Computed values

diamond-cubic Ge (Fd-3m)
functional: GFN1-xTB (tight binding)
Vickers hardness HV from an empirical formula: 5.037 GPa
polycrystalline longitudinal sound velocity: 4.799 km/s
speed of sound (shear waves, polycrystal): 2.597 km/s
elastic Debye temperature θD: 297.6 K
experiment: Knoop hardness 800 kgf/mm², or 7.85 GPa (diamond, 298 K), longitudinal speed of sound 5400 m/s, transverse speed of sound 3.18 km/s (298 K, quasi-isotropic), Debye temperature 374 K (diamond, 300 K)

zinc-blende GaSb (F-43m)
functional: PET-OMat-S (machine-learned potential)
Vickers hardness HV from an empirical formula: 4.540 GPa
polycrystalline longitudinal sound velocity: 4.023 km/s
speed of sound (shear waves, polycrystal): 2.383 km/s
elastic Debye temperature θD: 252.8 K
experiment: Knoop hardness 450 kgf/mm², or 4.41 GPa (300 K), longitudinal speed of sound 4.3 km/s, transverse speed of sound 2.52 km/s, Debye temperature 269 K (from the low-temperature elastic constants, on a single crystal)

cubic B4PN3 (P-43m)
functional: MACE-MPA-0 (machine-learned potential)
Vickers hardness HV from an empirical formula: 15.52 GPa
polycrystalline longitudinal sound velocity: 10.65 km/s
speed of sound (shear waves, polycrystal): 5.697 km/s
elastic Debye temperature θD: 962.7 K

SiC7 (P-43m)
functional: PET-MAD-S 1.6 (machine-learned potential)
Vickers hardness HV from an empirical formula: 53.99 GPa
polycrystalline longitudinal sound velocity: 15.73 km/s
speed of sound (shear waves, polycrystal): 10.27 km/s
elastic Debye temperature θD: 1763 K

cubic ordered AlAs0.25P0.75 (P-43m)
functional: GFN1-xTB (tight binding)
Vickers hardness HV from an empirical formula: 5.400 GPa
polycrystalline longitudinal sound velocity: 6.628 km/s
speed of sound (shear waves, polycrystal): 3.659 km/s
elastic Debye temperature θD: 437.0 K

zinc-blende GaP (F-43m)
functional: PET-OMAD-S (machine-learned potential)
Vickers hardness HV from an empirical formula: 6.812 GPa
polycrystalline longitudinal sound velocity: 5.773 km/s
speed of sound (shear waves, polycrystal): 3.294 km/s
elastic Debye temperature θD: 400.8 K
experiment: Knoop hardness 964 kgf/mm², or 9.45 GPa (zincblende), longitudinal speed of sound 6.32 km/s (298 K), transverse speed of sound 3.75 km/s, Debye temperature 445 K (zincblende)

α-Sn (Fd-3m)
functional: PBE+D3(BJ)
Vickers hardness HV from an empirical formula: 3.283 GPa
polycrystalline longitudinal sound velocity: 3.474 km/s
speed of sound (shear waves, polycrystal): 1.988 km/s
elastic Debye temperature θD: 199.4 K
experiment: Debye temperature 210 K (gray, calorimetric, low-temperature limit); Sn (I41/amd): Vickers hardness 0.05 GPa, longitudinal speed of sound 3.32 km/s (293 K, isotropic solid), transverse speed of sound 1.67 km/s (298 K)

zinc-blende BP (F-43m)
functional: PET-OMat-S (machine-learned potential)
Vickers hardness HV from an empirical formula: 22.56 GPa
polycrystalline longitudinal sound velocity: 10.89 km/s
speed of sound (shear waves, polycrystal): 7.111 km/s
elastic Debye temperature θD: 1021 K
experiment: Vickers hardness 28 GPa (polycrystal, load 10 N, Vickers microhardness), Debye temperature 975 K (adamantine, single crystal)